Calculated properties

compound; symmetry; system; functional; remark; computed energy gap [eV]; experimental value
monoclinic Ca2NiSi2; C2/m, monoclinic; spin polarisation off; r²SCAN; -; 0.00; -
hexagonal HfNiP; P-6m2, hexagonal; -; r²SCAN; -; 0.00; -
Bi3CuTe4Br2; P31m; -; r²SCAN+rVV10; -; 1.03; -
orthorhombic HoNiC2; Amm2, orthorhombic; -; r²SCAN; 4f levels left out; 0.00; -
tetragonal Sr4ScSbS4; I4/m, tetragonal; -; HSE06; -; 1.58; -
monoclinic Na2HgS2; C2/m, monoclinic; -; HSE06; -; 3.28; -
orthorhombic carborundum; Pbca, orthorhombic; -; PBE; -; 2.65; "SiC (3C): band gap = 2.3 eV (indirect; same value listed for 0 K and room temperature)"
Ba2SrMoO6; Fm-3m; -; HSE06; -; 3.47; -
tetragonal sodium tetrafluoroaurate(III); I4/mcm, tetragonal; -; PBE; -; 2.14; -
hexagonal Ba3Ag2AuBi3; P-62m, hexagonal; -; r²SCAN; -; 0.00; -
tetragonal ScFe4Be8; I4/mmm, tetragonal; -; r²SCAN; -; 0.00; -
hexagonal CsZrCl3; P6_3/mmc, hexagonal; -; r²SCAN+rVV10; -; 0.07; -
tetragonal sodium acid fluoride; I4/m, tetragonal; spin polarisation off; PBE; -; 6.44; -
orthorhombic FeAlMoO6; Immm, orthorhombic; -; PBE; -; 1.06; -
tetragonal KClF2; P4/mmm, tetragonal; -; HSE06; -; 4.20; -
hexagonal Sc3Pd3GeAs2; P-62m, hexagonal; -; r²SCAN; -; 0.00; -
tetragonal Ca5SbAs2; I4/mcm, tetragonal; -; PBE; -; 0.00; -
hexagonal La2Zn6Ge3; P-62m, hexagonal; -; PBE; -; 0.00; -
Co3TeO6; R3; -; r²SCAN+U; -; 1.88; -
CrVOF5; P21; -; PBE; -; 0.74; -
RaMnBiSb; I4/mmm; -; r²SCAN; -; 0.00; -
K2CaSn; Fm-3m; -; HSE06; -; 0.00; -
tetragonal Bi2TiO5; I4mm, tetragonal; -; r²SCAN+rVV10; -; 2.31; -
BaTiSe3; P63/mmc; -; HSE06; -; 0.00; band gap = 0.2 eV (polarised FTIR transmission)